DFT results

Within GGA-PBE, a neutral Zr-on-Ti antisite in Pb3ZrTi2O9 (Cmm2) (30-atom cell) is found to have a calculated largest energy gap near the Fermi level of 2.370 eV and a calculated occupied-unoccupied gap of 2.370 eV. Within PBEsol+D3(BJ), the (110) surface of chalcopyrite CuGaTe2 (I-42d) (8.5 Å film) (remark: doubtful: it includes the strain energy of another functional's geometry) is found to have a surface formation energy of 0.67 J/m2. Within DFT-LDA, ordered GeS0.25Se0.25Te0.5 (P21/m) is found to have a m_e* of 0.17 m₀. Within EAM (force field), L12 AgPt3 (Pm-3m) is found to have a cell volume per atom of 15.1 Å³/atom. Measurements on it find a volume of 14.83 Å³/atom (diffraction). Within PET-MAD-S 1.6 (machine-learned potential), Mg3Bi(111) (Pm-3m) (slab thickness = 10.5 Å) is found to have a surface formation energy of 0.48 J/m2. ThAs (Fm-3m) was studied in LDA (VWN), where its calculated band-gap energy equals 0.00 eV. Within PBE+D3(BJ), P_Se (site 3 of 3) in ordered Sn0.5Ge0.5S0.5Se1.5 (P3m1) (1 of 12 replaced) (remark: doubtful) is found to have a total magnetic moment per cell of 0.187 μ_B and a maximum local spin moment of 0.040 μ_B. Within PBE0, Ca_Ba in cotunnite-type barium hydride (1 of 8 replaced) is found to have a calculated largest energy gap near the Fermi level of 4.317 eV and a calculated occupied-unoccupied gap of 4.317 eV.